Within r2SCAN meta-GGA, Sc3Ir2Ag [Cmmm] is found to have a mean atomic volume of 17.5 A^3/atom. Sr4BrCl7 [Pm] was studied in DFT-LDA, where its mean atomic volume equals 28.1 A^3/atom. NbCo2Cu [Fm-3m] was studied in HSE06 hybrid DFT (remark: doubtful: a missing or small moment may come from starting with too little spin, or none), where its mean atomic volume equals 12.1 A^3/atom. Within HSE06 hybrid DFT, Cs2PtCl2Br2 [Pmm2] (-1% biaxial strain in the (001) plane) is found to have a mean atomic volume of 40.5 A^3/atom. CoPtFe [Imm2] was studied in PET-OMat-S (machine-learned potential), where its mean atomic volume equals 12.0 A^3/atom. Within DFT (PBEsol), Mn5Si [Cmmm] is found to have a mean atomic volume of 10.6 A^3/atom. Within LAK, scandium orthoarsenate (ScAsO4) [Cmmm] is found to have a mean atomic volume of 10.8 A^3/atom. Sc3Bi2 [R-3m] was studied in DFT-LDA, where its mean atomic volume equals 25.3 A^3/atom. LaAgO3 [R-3c] was studied in AM05, where its mean atomic volume equals 13.2 A^3/atom. InAlPAs [R3m] (+2% biaxial strain in the (0001) plane) was studied in DFT (PBEsol), where its mean atomic volume equals 24.8 A^3/atom. Ti5MoN6 [P-62m] was studied in BEEF-vdW, where its mean atomic volume equals 9.9 A^3/atom. NiAs-type SnCu [P63/mmc] was studied in BEEF-vdW, where its mean atomic volume equals 20.0 A^3/atom. As measured, it has a volume of 19.33 Å³/atom (diffraction).